Simulation summary

| Crystal | Space group | Case | Theory | Remark | Result | measured |
|---|---|---|---|---|---|---|
| ZnO | - | freestanding sheet, biaxially strained in plane by +1.5% | PBEsol | - | mean nearest-neighbour distance 2.019 Å; vertical distance between the top and bottom atoms 0.000 Å; distance from oxygen to the closest atom in its first coordination shell 2.019 Å; longest center-to-vertex distance in the O coordination polyhedron 2.019 Å | - |
| Co | Fd-3m | - | MEAM (force field) | - | atomic volume 11.5 Å3/atom | Co (Fm-3m): volume = 11.13 Å³/atom (diffraction) |
| rhombohedral Y2Al5N7 | #166 | - | PBEsol | - | mh* (harmonic average over directions) 0.434 m_0 | - |
| rhombohedral YSc3Al3N7 | #160 | - | PET-MAD-S 1.6 (machine-learned potential) | - | atomic volume 10.4 Å3/atom | - |
| 2H-PbI2 | - | (0001)-plane biaxial strain: -3.6% | PBEsol+D3(BJ) | - | atomic volume 36.9 Å3/atom | unstrained PbI2 (P-3m1): volume = 41.79 Å³/atom (diffraction) |
| CuSn3O4 | P4mm | +1.6% biaxial strain in the (001) plane, other dimensions held | PBE+D3(BJ) | - | density of states within about 0.2 eV of the Fermi energy 0.233 states/eV per atom; E_strain 4.897 meV per atom; ⟨σ∥⟩ (tension positive) 3.166 GPa | - |
| monoclinic GeHf5N8 | #6 | - | PBE | - | heat of formation -1.19 eV/atom | - |
| monoclinic Au4Ag | #12 | under uniaxial strain of +1.5% in the [010] direction | PBE | - | calculated electronic band gap 0.00 eV | - |
| monoclinic EuCaMn4P4 | #10 | (001)-plane biaxial strain: +0.8% | PBE | - | largest local spin magnetic moment μ_spin 6.417 μ_B; E_strain 1.179 meV per atom; ⟨σ∥⟩ (tension positive) 1.541 GPa | - |
| GaAlNP | P3m1 | - | PBEsol | - | bulk modulus 110 GPa | - |
| Pb4SSeTe2 | P3m1 | - | PBE0 | - | calculated minimum direct band gap 2.072 eV | - |
| rhombohedral TiVO3 | #161 | (11-20)-plane biaxial strain: -0.8% | PBE | - | magnetic moment per atom 0.59 Bohr magnetons per atom | - |
| orthorhombic Ga3PSb2 | #44 | (010)-plane biaxial strain: -3.6% | r2SCAN | - | lowest zone-center optical phonon frequency (negative if imaginary) 55.80 cm-1 | - |
| monoclinic MnFe2Pt3 | #10 | - | PET-OMat-S (machine-learned potential) | without LO-TO splitting | highest phonon wavenumber at q = 0 (without LO–TO splitting) 237 cm-1 | - |
| antifluorite K2Te | - | strained +4.5% in shear between [001] and [110] | GW (G0W0@PBE) | - | calculated electronic band gap 3.90 eV | - |
| SnSi4C5 | P3m1 | -0.75% biaxial strain in the (0001) plane | HSE06@PBE | - | calculated electronic band gap 1.62 eV | - |
| orthorhombic MgZnO2 | #51 | (100)-plane biaxial strain: -2% | MACE-MPA-0+D3(BJ) (machine-learned potential) | - | E_strain 8.271 meV per atom; ⟨σ∥⟩ (tension positive) -6.188 GPa | - |
| delta-TiH2 | - | - | WC | - | average Fermi velocity 1.946 10⁵ m/s | - |
| monoclinic CoPd3Si4 | #6 | - | PBE | - | atomic volume 14.2 Å3/atom | - |
| Hf2TiSe3Te3 | - | freestanding sheet | PBE | - | unit-cell parameter a 3.761 Å; lattice parameter b 19.90 Å; mean nearest-neighbour distance 2.697 Å; vertical distance between the top and bottom atoms 3.545 Å; distance from selenium to the closest atom in its first coordination shell 2.583 Å; longest center-to-vertex distance in the Se coordination polyhedron 2.692 Å | - |
| 14H-SiC | - | - | GFN1-xTB (tight binding) | - | electron effective mass 0.64 m_0 | SiC (α, wurtzite, P63mc): electron mass = 0.6 m_e |
| monoclinic In7GaNSb7 | #8 | - | PBEsol | - | average nearest-neighbor distance at the 4-coordinate N site 2.259 Å | - |
| Sr2RuSnO6 | P4/mmm | - | r2SCAN | - | magnetic moment per atom 0.20 Bohr magnetons per atom | - |
| InAl2As3 | P3m1 | +0.8% uniaxial strain along [0001] | PBEsol | - | calculated minimum direct band gap 0.725 eV | - |
| orthorhombic HfSnO4 | #65 | - | PBE | - | unit-cell parameter a 6.847 Å; lattice parameter b 6.897 Å; lattice parameter c 3.223 Å; density ρ 7.882 g/cm³; mean nearest-neighbour distance 2.093 Å; distance from oxygen to the closest atom in its first coordination shell 2.086 Å | - |
| tetragonal AuIn | #123 | - | PET-OMat-S (machine-learned potential) | - | atomic volume 21.4 Å3/atom | - |
| orthorhombic HfTaSi2 | #25 | 2.5 GPa | optB88-vdW | - | calculated electronic band gap 0.00 eV | - |
| orthorhombic AgCuS | #63 | (010)-plane biaxial strain: -1.2% | LDA | doubtful: it relaxed to a cell whose proportions differ from the given one's by over 8% | E_strain 1.325 meV per atom; ⟨σ∥⟩ (tension positive) -1.120 GPa | - |
| rhombohedral La2ScAlO6 | #148 | - | SevenNet-l3i5+D3(BJ) (machine-learned potential) | - | C44 64.78 GPa | - |
| tetragonal RuCoB2 | #119 | - | PET-OMat-S (machine-learned potential) | - | C44 97.56 GPa | - |
| trigonal Al3NAsSb | #156 | - | PET-OMat-S (machine-learned potential) | doubtful: the cell is unstable against strain in DFT | C11 64.02 GPa; C12 69.80 GPa; C13 48.44 GPa; C33 160.9 GPa; C44 26.61 GPa | - |
| tetragonal AlPO4 | #82 | - | SCAN | doubtful: it includes the strain energy of another functional's geometry | total energy with respect to the P3121 structure 7.33 meV per atom | - |